Simulation summary

Crystal  Symmetry  Method  Remark  net spin moment [Bohr magnetons per atom]  experimental value
La3Sn2Si  Pnma  DFT-r2SCAN  -  0.0  -
MgRhIn2 intermetallic  No. 63  DFT-r2SCAN  -  0.0  -
Pd2PtCu intermetallic  No. 65  DFT-r2SCAN  -  0.0  -
rubidium magnesium fluoride Rb3Mg2F7  No. 139  PBE0  -  0.0  -
ScMn2P2  I4/mmm  DFT-PBE  -  0.0  -
silver lanthanum lutetium sulfide Ag2LaLuS4  No. 7  DFT-r2SCAN  -  0.0  -
CoNi intermetallic  No. 194  DFT-PBE  -  1.2  CoNi (alloy, Fm-3m): saturation moment per atom 1.235 μB (magnetic induction)
Mn3Pd11 intermetallic  No. 65  DFT-PBE  -  0.3  -
HoAuIn intermetallic  No. 189  DFT-r2SCAN  4f moments left out  0.0  -
baddeleyite-type NbON  P21/c  r2SCANh  -  0.0  -
RbLuO2  P63/mmc  r2SCANh  -  0.0  -
tungsten manganese boride W3MnB4  No. 25  DFT-r2SCAN  -  0.3  -
manganese selenide MnSe2  No. 58  r2SCAN+rVV10  -  0.0  MnSe2 (P-3m1): saturation moment per atom 1.3 μB (monolayer, film, approximate, MBE-grown on GaSe-seeded GaAs)
Na2CaSc2O5  Cm  DFT-HSE06  -  0.0  -
Zr2Ti2Cu3 intermetallic  No. 191  DFT-PBEsol  -  0.0  -
HfCu  Pm-3m  DFT-PBE  -  0.3  -